Simulation summary

| compound | symmetry | system | method | remark | result | measured |
|---|---|---|---|---|---|---|
| B2AsSb | #115 | biaxially strained by -1.5% in the (001) plane | PBEsol | without LO-TO splitting | ω_max(Γ) 691 cm⁻¹ | - |
| ordered Ga0.5Al0.5N | #160 | biaxially strained by -0.8% in the (0001) plane | PBEsol | - | electron band mass 0.23 m0 | - |
| SiGe | P-3m1 | +1.2% uniaxial strain along [0001] | PBEsol | - | shear modulus (VRH average) 52.86 GPa; VRH Young's modulus 129.3 GPa; elastic modulus C11 157.9 GPa; elastic modulus C12 47.37 GPa; elastic modulus C13 28.37 GPa; elastic modulus C33 177.4 GPa | - |
| GaSb (gallium antimonide) | - | pressurized to 2 GPa | LDA | - | directionally averaged hole effective mass (harmonic mean) 0.054 m0 | GaSb (F-43m) at ambient pressure: hole mass 0.06 m_e (smallest effective mass) |
| Sr2NH | #166 | - | PBEsol on HSE06 bands with spin–orbit coupling | - | electron mobility averaged over all directions at 300 K 64.79 cm² V⁻¹ s⁻¹; basal-plane electron mobility at 300 K 66.93 cm² V⁻¹ s⁻¹; electron mobility μe in the c direction at 300 K 60.49 cm² V⁻¹ s⁻¹; longitudinal electron mobility (parallel to stress, 300 K) 66.93 cm² V⁻¹ s⁻¹; average μe perpendicular to the stress direction at T = 300 K 63.71 cm² V⁻¹ s⁻¹ | - |
| ordered AlAs0.5Sb0.5 | #115 | biaxially strained by +1% in the (001) plane | rSCAN | - | V/N 26.3 Å³/atom | - |
| dhcp Ag | - | - | PET-OMat-S (machine-learned potential) | - | V/N 17.8 Å³/atom | volume 18.04 Å³/atom (diffraction) |
| MgCdS2 | P3m1 | - | PET-OMAD-S+D3(BJ) (machine-learned potential) | - | isotropic average of the lattice thermal conductivity tensor at 300 K 9.233 W/(m·K); phonon thermal conductivity perpendicular to the c-axis at 300 K 10.08 W/(m·K); c-axis lattice thermal conductivity at 300 K 7.535 W/(m·K); κl,avg (300 K, no isotope scattering) 9.502 W/(m·K) | - |